Simulation summary

B19 WIr (space group Pmma, #51), -0.75% biaxial strain parallel to (010) / DFT-PBEsol (remark: without LO-TO splitting) / top optical phonon: 196 cm-1
SrAg2GeSi (space group I4mm) / DFT-PBEsol / energy of formation: -0.37 eV/atom
LaRhP (space group P6₃/mmc, #194) / DFT-PBEsol / elastic constant C44: 36.84 GPa / Drude plasma energy (mean over directions): 4.501 eV / Drude plasma energy (in the basal plane): 5.224 eV / Drude plasma energy (along c): 2.489 eV / resistivity times mean free path, ρλ (mean over directions): 11.57 10⁻¹⁶ Ω m² / resistivity times mean free path, ρλ (in the basal plane): 9.360 10⁻¹⁶ Ω m²
Nb2ZnC (space group P63/mmc) / DFT-PBEsol (remark: without LO-TO splitting) / top optical phonon: 670 cm-1
WNbC₂ (space group Amm2, #38), in the unit cell of WMoC₂ / DFT-PBEsol / electron-phonon coupling constant λ: 0.590 / electrons' mean free path at 300 K: 4.272 nm
bismuthinite (Bi2S3) (space group Pnma), +1.5% biaxial strain in the (100) plane / rVV10 / volume: 26.4 Å³/atom; vs lab value: unstrained Bi2S3 (Pnma): volume 25.36 Å³/atom (diffraction)
GaAl₄P₃As₂ (space group R3m, #160) / evGW0@r2SCAN / calculated smallest direct gap: 2.900 eV
Pb4S3Se (space group R3m) / DFT (LDA) (remark: doubtful: it includes the strain energy of another functional's geometry) / energy of formation: -0.50 eV/atom
HfTiCoNi (space group Amm2, #38) / SevenNet-0 (machine-learned potential) / shear modulus (Hill average): 21.26 GPa / Young's modulus (Hill average): 60.83 GPa / Poisson's ratio (Hill average): 0.430 / longitudinal speed of sound in a polycrystal: 4.271 km/s / transverse speed of sound in a polycrystal: 1.493 km/s / elastic Debye temperature: 205.0 K
LaTi₂MgC (space group P4/mmm, #123) / DFT-HSE06 / shear modulus (Hill average): 49.90 GPa / Young's modulus (Hill average): 127.3 GPa / elastic constant C11: 163.3 GPa / elastic constant C12: 100.3 GPa / elastic constant C13: 27.15 GPa / elastic constant C33: 216.3 GPa
Zn₂PtAg (space group P4/mmm, #123) / SevenNet-l3i5 (machine-learned potential) / volume: 15.3 Å³/atom
Ti₃Co₂In₃ (space group P6̄2m, #189) / DFT-PBEsol (remark: without LO-TO splitting) / top optical phonon: 263 cm-1
CaLa₂Zn₃ (space group P4/mmm, #123) / BEEF-vdW / density of states within about 0.2 eV of the Fermi level: 0.846 states/eV per atom
PbGe₃C₂ (space group P3m1, #156), under 5 GPa pressure / DFT-HSE06 / calculated band gap: 0.00 eV
Ta₃VMo₂ (space group P4/mmm, #123) / DFT-r2SCAN / resistivity from phonons at 300 K (in the basal plane): 12.51 μΩ cm / resistivity from phonons at 300 K (along c): 19.84 μΩ cm / electron-phonon coupling constant λ: 0.640 / electrons' mean free path at 300 K: 5.224 nm
NiAl (space group P6/mmm, #191) / MACE-MPA-0 (machine-learned potential) (remark: without LO-TO splitting) / top optical phonon: 370 cm-1